According to SevenNet-0 (machine-learned potential), the yttrium telluride Y8Te3 (R-3m, #166) (remark: without LO-TO splitting) has a top zone-centre optical mode of 177 1/cm.

At the DFT (PBEsol) level, SiO2 (P6322, #182) (remark: without LO-TO splitting) shows a top zone-centre optical mode of 1247 1/cm. In the lab, SiO2 (P42/mnm) shows a highest zone-centre phonon of 966.2 cm⁻¹ (Raman).

At the EAM (force field) level, FePt8 intermetallic (I4/mmm, #139) (remark: without LO-TO splitting) shows a top zone-centre optical mode of 192 1/cm.

At the PET-MAD-S 1.6 (machine-learned potential) level, Nb5Ga6 intermetallic (Cmmm, #65) (remark: without LO-TO splitting) shows a top zone-centre optical mode of 322 1/cm.

According to rVV10, C28H24N2O4S4 (P-1, #2) (at a pressure of 1 GPa) (remark: doubtful: the cell isn't fully relaxed; without LO-TO splitting) has a top zone-centre optical mode of 3161 1/cm.

At the SevenNet-0 (machine-learned potential) level, the hafnium chromium nitride Hf3CrN4 (R-3m, #166) (remark: without LO-TO splitting) shows a top zone-centre optical mode of 590 1/cm.

At the PET-OMat-S (machine-learned potential) level, MgZrPdCd intermetallic (F-43m, #216) (remark: without LO-TO splitting) shows a top zone-centre optical mode of 230 1/cm.

According to DFT (PBEsol), CsCN (Pmmn) (remark: without LO-TO splitting) has a top zone-centre optical mode of 2107 1/cm.

At the MACE-MPA-0 (machine-learned potential) level, Ca5In4Sn intermetallic (P4/mmm, #123) (remark: without LO-TO splitting) shows a top zone-centre optical mode of 151 1/cm.

At the PET-MAD-S 1.6 (machine-learned potential) level, TiPt2Al intermetallic (P4/mmm, #123) ((001) in-plane biaxial strain of -2%) (remark: without LO-TO splitting) shows a top zone-centre optical mode of 344 1/cm.

According to MACE-MPA-0 (machine-learned potential), Ni5CuSi4 (P4/mmm) (remark: without LO-TO splitting) has a top zone-centre optical mode of 340 1/cm.

At the DFT (PBEsol) level, V2PdAu intermetallic (P4/mmm, #123) (remark: without LO-TO splitting) shows a top zone-centre optical mode of 233 1/cm.

At the DFT (PBEsol) level, ordered Ba0.25Sr0.5Ca0.25MgCd2Co (I4/mmm, #139) (remark: without LO-TO splitting) shows a top zone-centre optical mode of 381 1/cm.

At the MACE-MPA-0 (machine-learned potential) level, LaFe (Cmcm) (remark: without LO-TO splitting) shows a top zone-centre optical mode of 140 1/cm.

At the DFT (PBEsol) level, Np (P4/nmm, #129) ((001) in-plane biaxial strain of +1%) (remark: without LO-TO splitting) shows a top zone-centre optical mode of 141 1/cm.

At the HSE12+SOC level, the barium silver copper selenide BaAgCuSe2 (Cmme, #67) (remark: without LO-TO splitting) shows a top zone-centre optical mode of 289 1/cm.